wurtzite ZnSe in P63mc, Mg substituting for Zn, 1 in 18 by GGA-PBEsol => calculated widest gap near the Fermi level 1.327 eV, calculated gap between filled and empty levels 1.327 eV; vs experiment: undoped ZnSe (wurtzite, P63mc): band gap = 2.8 eV (0 K, direct)
Mo₃WS₈ in Pmm2, point defect Se_S (site 1 of 4), 1 in every 16 substituted by PBE0@PBE => calculated widest gap near the Fermi level 1.948 eV, calculated gap between filled and empty levels 1.948 eV
rutile germanium dioxide, point defect P_O, dopant: P, 6.25% by r²SCAN0 => calculated widest gap near the Fermi level 2.919 eV, calculated gap between filled and empty levels 2.919 eV, net spin moment of the cell 1 μB, largest spin moment on one atom 0.452 μB; vs experiment: undoped GeO2 (rutile, P42/mnm): band gap = 4.68 eV (10 K, optical absorption)
Al₂Ga₃ScN₆ in P3m1, point defect Sn_Al (site 2 of 2), dopant: Sn, 16.7% by GGA-PBE => calculated widest gap near the Fermi level 1.857 eV, calculated gap between filled and empty levels 0.000 eV